With DFT-HSE06, we obtain for monoclinic RbAsSe3 (P2_1, no. 4) a calculated minimum vertical gap between the valence and conduction bands of 1.95 eV and a calculated fundamental gap including spin–orbit effects of 1.84 eV.

Calculations on Rb3MnCl5 (I4/mcm) with DFT-HSE06 yield a calculated minimum vertical gap between the valence and conduction bands of 5.69 eV.

Calculations on tetragonal CuGaI4 (I-4, no. 82) with DFT-HSE06 yield a calculated minimum vertical gap between the valence and conduction bands of 2.92 eV, a calculated fundamental gap including spin–orbit effects of 2.50 eV and a calculated SOC-corrected minimum direct gap of 2.63 eV.

With r²SCAN+rVV10, we obtain for monoclinic C8H14N2O9Sr (C2/c, no. 15) a calculated minimum vertical gap between the valence and conduction bands of 4.91 eV.

With DFT-HSE06, we obtain for orthorhombic Ca2ZrSe4 (Pbam, no. 55) a calculated minimum vertical gap between the valence and conduction bands of 1.56 eV and a calculated fundamental gap including spin–orbit effects of 1.49 eV.

With DFT-HSE06, we obtain for orthorhombic ZnAlVO4 (Imma, no. 74) a calculated minimum vertical gap between the valence and conduction bands of 2.89 eV.

With GW (G0W0 from r²SCAN), we obtain for rhombohedral CsLaS2 (R-3m, no. 166) a calculated minimum vertical gap between the valence and conduction bands of 4.13 eV, a renormalisation factor Z at the valence-band maximum of 0.77, a renormalisation factor Z at the conduction-band minimum of 0.82, a calculated fundamental gap including spin–orbit effects of 3.83 eV and a calculated SOC-corrected minimum direct gap of 4.07 eV.

Calculations on orthorhombic K2CaZnP2 (Ibam, no. 72) with DFT-HSE06 yield a calculated minimum vertical gap between the valence and conduction bands of 2.33 eV and a calculated fundamental gap including spin–orbit effects of 1.97 eV.

Calculations on CrSbI6 (C2) with DFT-HSE06 yield a calculated minimum vertical gap between the valence and conduction bands of 1.59 eV and a calculated fundamental gap including spin–orbit effects of 1.37 eV.

With DFT-HSE06, we obtain for orthorhombic CmPoCl (Pnma, no. 62) a calculated minimum vertical gap between the valence and conduction bands of 1.50 eV.

Calculations on trigonal CsRbNaP (P-3m1, no. 164) with DFT-HSE06 yield a calculated minimum vertical gap between the valence and conduction bands of 1.05 eV and a calculated fundamental gap including spin–orbit effects of 1.04 eV.

Calculations on zabuyelite (dilithium carbonate) (C2/c, no. 15) with DFT-HSE06 yield a calculated minimum vertical gap between the valence and conduction bands of 7.34 eV and a calculated fundamental gap including spin–orbit effects of 7.20 eV. In experiments on it, the optical gap is 7.5 eV (roughly, between 7.1 and 7.6 eV by the onset's assumed shape, at 295 K, by reflection electron energy loss spectroscopy).

With DFT-r2SCAN, we obtain for triclinic K2Na2P4O12·2H2O (P-1, no. 2) a calculated minimum vertical gap between the valence and conduction bands of 6.23 eV.

Calculations on triclinic Gd3AuO6 (P-1, no. 2) with DFT-HSE06 yield a calculated minimum vertical gap between the valence and conduction bands of 3.52 eV and a calculated fundamental gap including spin–orbit effects of 3.49 eV.

With DFT-HSE06, we obtain for Mn2FeTi3(PO4)6 (R3) a calculated minimum vertical gap between the valence and conduction bands of 1.09 eV.

With GW (G0W0 from r²SCAN), we obtain for Y3SbO7 (Cmcm) a calculated minimum vertical gap between the valence and conduction bands of 5.77 eV, a renormalisation factor Z at the valence-band maximum of 0.78, a renormalisation factor Z at the conduction-band minimum of 0.83, a calculated fundamental gap including spin–orbit effects of 5.51 eV and a calculated SOC-corrected minimum direct gap of 5.77 eV.